formula & space group & measured & theory & result \\
\hline
In4Se3 & Pnnm & band gap = 0.65 eV & G0W0 with spin-orbit coupling & calculated band gap 0.76 eV \\
ErZn2(031) surface & Imma & - & r2SCAN & surface energy 1.39 J/m² \\
Pb2CdI6 & P-31m & - & HSE06+D3 & calculated band gap 2.91 eV \\
AlTaO4 & Pbcn & - & r²SCAN+rVV10 & formation energy -3.26 eV per atom \\
Sc2SiTe4 & C2/m & - & r²SCAN+rVV10 & density 5.19 g/cm³; energy above competing phases 171 meV/atom; cohesive energy 4.22 eV/atom \\
Ti3Nb2Mo(102) surface & P21/m & - & r2SCAN & surface energy 2.25 J/m² \\
PbMn2Cl6(11-20) surface & P-31m & - & r²SCAN+U+rVV10 & surface energy 0.35 J/m² \\
BaIn2F8 & C2/m & - & r2SCAN & shear modulus 37 GPa; Young's modulus 100 GPa \\
hexagonal YGaO3 & P63cm & - & r2SCAN & lattice thermal conductivity along a at 300 K by the Boltzmann equation in r2SCAN 9.46 W/(m K); lattice thermal conductivity along b at 300 K by the Boltzmann equation in r2SCAN 9.46 W/(m K); lattice thermal conductivity along c at 300 K by the Boltzmann equation in r2SCAN 14.67 W/(m K); free path beyond which half of the heat is carried at 300 K by the Boltzmann equation in r2SCAN 103.1 nm; mean lattice thermal conductivity with one isotope of each element at 300 K by the Boltzmann equation in r2SCAN 11.32 W/(m K); share of the heat-carrying phonons' scattering that is by four-phonon collisions at 300 K by the Boltzmann equation in r2SCAN 4.0 % \\
NdPtGe & I41md & - & r2SCAN & density 10.29 g/cm³; energy above competing phases 10 meV/atom; states at Fermi level 0.62 per eV per atom \\
Hf2NbC3 & Immm & - & r2SCAN & density 11.18 g/cm³; energy above competing phases 2 meV/atom; cohesive energy 7.95 eV/atom; states at Fermi level 0.25 per eV per atom \\
wolframite-type MnMoO4 & - & - & r2SCAN & bulk modulus 130 GPa \\